LiRb2Sb2Sc [P-4m2] | r²SCAN with spin-orbit coupling | r2SCAN+SOC band gap 1.45 eV
Cs2HgSn [Cmcm] | r²SCAN with spin-orbit coupling | r2SCAN+SOC band gap 0.54 eV
Os3As4Te2 [Pnnm] | r²SCAN with spin-orbit coupling | r2SCAN+SOC band gap 0.65 eV
F3O4Pb2Re [Cc] | r²SCAN with spin-orbit coupling | r2SCAN+SOC band gap 3.50 eV
F4IKO [P1] | r²SCAN with spin-orbit coupling | r2SCAN+SOC band gap 5.35 eV
AgBiTe2 [P3m1] | r²SCAN with spin-orbit coupling | r2SCAN+SOC band gap 0.14 eV [measured: AgBiTe2 (rocksalt (B1), Fm-3m): band gap = 0.3 eV]
LiSrAs [Pnma] | r²SCAN with spin-orbit coupling | r2SCAN+SOC band gap 1.44 eV
cubic perovskite CaF3Tl | r²SCAN with spin-orbit coupling | r2SCAN+SOC band gap 4.69 eV
AlCs2H6Tl [Fm-3m] | r²SCAN with spin-orbit coupling | r2SCAN+SOC band gap 1.34 eV
BiCdTe3Tl [R3m] | r²SCAN with spin-orbit coupling | r2SCAN+SOC band gap 0.13 eV
Ti5Se3S3Cl8 [P3] | r²SCAN with spin-orbit coupling | r2SCAN+SOC band gap 0.00 eV
vacancy-ordered double perovskite cesium hexaiodoplatinate | r²SCAN with spin-orbit coupling | r2SCAN+SOC band gap 0.50 eV [measured: band gap = 1.3 eV (powder, experimental gap)]
Cs2PtI4Cl2 [I4/mmm] | r²SCAN with spin-orbit coupling | r2SCAN+SOC band gap 0.47 eV
AgNaSe2Sn [Pmn2_1] | r²SCAN with spin-orbit coupling | r2SCAN+SOC band gap 0.23 eV
AcO4Ta [I4_1/a] | r²SCAN with spin-orbit coupling | r2SCAN+SOC band gap 5.53 eV
As2Be2Mg [P-3m1] | r²SCAN with spin-orbit coupling | r2SCAN+SOC band gap 0.74 eV